Simulation summary

We ran RPBE on WZrGe [No. 46] (lattice fixed to that of ZrWSi) and found that its calculated bandgap is 0.0 eV.
We ran DFT (PBEsol) on hexagonal La$_{2}$O$_{3}$ [No. 164] (-3% (0001) biaxial strain) and found that its m$_{e}$* is 1.19 mₑ.
We ran MACE-MPA-0 (machine-learned potential) on rock-salt NbC and found that its incompressibility is 335 GPa. Experiment gives NbC (Fm-3m) a bulk modulus of 311 GPa (NaCl type).
We ran PET-OMat-S (machine-learned potential) on AgCuB$_{2}$C$_{2}$ [No. 164] (remark: doubtful: it relaxed to a cell whose proportions differ from the given one's by over 8%) and found that its formation energy is 0.3 eV/atom.
When InGaAsSb [Pm] is calculated with optB88-vdW, the calculated bandgap is 0.0 eV.
When ScTe [No. 194] (uniaxially strained by +3% along [0001]) is calculated with DFT-LDA, the cell volume per atom is 24 Å^3/atom. Measurements on unstrained ScTe (P63/mmc) find a volume of 24.71 Å³/atom (293 K, diffraction).
We ran vdW-DF-cx on AlF$_{3}$ [No. 221] (-2% (001) biaxial strain) and found that its calculated bandgap is 7.8 eV. As measured, unstrained AlF3 (R-3c) has a band gap of 11.0 eV (approximate value).
We ran MACE-MPA-0 (machine-learned potential) on Sr$_{2}$SCl$_{2}$ [No. 72] (remark: without LO-TO splitting) and found that its highest-frequency Γ mode without LO–TO splitting is 274 cm⁻¹.
When GeSi$_{2}$ [No. 119] is calculated with GLLB-SC (remark: doubtful), the m$_{e}$* is 0.28 mₑ.
When SnCdAu$_{10}$ [No. 5] is calculated with SevenNet-l3i5 (machine-learned potential), the incompressibility is 112 GPa.
When Sn$_{2}$Ge$_{2}$Se$_{3}$Te [No. 6] (uniaxially strained by -0.8% along [010]) is calculated with GW (G0W0 from PBE), the calculated E$_{g}$ (direct) is 0.838 eV.
We ran DFT-LDA on Al8As7Sb [Pm] (+2.4% uniaxial strain along [010]) and found that its calculated bandgap is 1.1 eV.
When WMo2ReS8 [P3m1] is calculated with revTPSS, the total magnetic moment per atom is 0.0 μ_B/atom.
When Ti$_{2}$LaNaO$_{6}$ [No. 44] is calculated with r2SCAN meta-GGA (remark: doubtful), the m$_{e}$* is 0.81 mₑ.
When W$_{2}$HfGe$_{3}$Si$_{3}$ [No. 107] is calculated with MS2, the density of states N(E) averaged over approximately E$_{F}$ ± 0.2 eV is 0.237 states/eV per atom.
We ran DFT (PBE) on Sr2ZrSnO6 [Amm2] and found that its m$_{e}$* is 0.31 mₑ.